Simulation summary

Formula & Space group & System & experiment & Method & Remark & Volume [Å³ per atom] \\
\hline
MnPdCoFe$_{3}$ & P3m1 & - & - & r2SCAN meta-GGA & - & 12.8 \\
Cd$_{5}$BeS$_{4}$Te$_{2}$ & P3m1 & - & - & PBEsol+D3(BJ) & - & 24.8 \\
AuNb & P4/mmm & +1% biaxial strain in the (001) plane & - & HISS & - & 17.4 \\
RhRuTi$_{4}$ & P4/mmm & - & - & OFR2 & - & 15.0 \\
In$_{2}$Pt$_{5}$Sc & I4/mmm & -1.5% biaxial strain in the (001) plane & - & r2SCAN meta-GGA & - & 16.5 \\
Mo$_{5}$Ta$_{3}$ & Imm2 & -1% biaxial strain in the (100) plane & - & DFT (PBEsol) & - & 15.9 \\
Cd$_{6}$Se$_{5}$S & P$\bar{6}$2m & - & - & DFT (PBEsol) & - & 22.3 \\
Co$_{3}$Ti & Fm$\bar{3}$m & - & Co3Ti (Pm-3m): volume = 11.80 Å³/atom (diffraction) & EAM (force field) & - & 12.5 \\
VSc$_{3}$O$_{6}$ & R3 & - & - & r2SCAN meta-GGA & - & 11.3 \\
PbV$_{3}$C & Cmcm & at 8 GPa & - & DFT (PBEsol) & - & 13.3 \\
SnAlAu$_{2}$Ba & P4/nmm & at 0.5 GPa & - & r2SCAN meta-GGA & - & 24.3 \\
SnW$_{3}$Se$_{8}$ & P$\bar{6}$m2 & - & - & GFN1-xTB (tight binding) & doubtful: it relaxed to a cell whose proportions differ from the given one's by over 8% & 19.0 \\
InPt$_{6}$Ni & P4/mmm & - & - & DFT (PBEsol) & - & 14.9 \\
SrCaFeN2 & C2/m & - & - & PET-OMat-S (machine-learned potential) & not the ground state & 17.6 \\
FeTi$_{2}$ & I4/mmm & +1% biaxial strain in the (110) plane & - & DFT (PBEsol) & - & 13.8 \\
TaSrNO$_{2}$ & P4mm & - & - & WC & - & 13.3 \\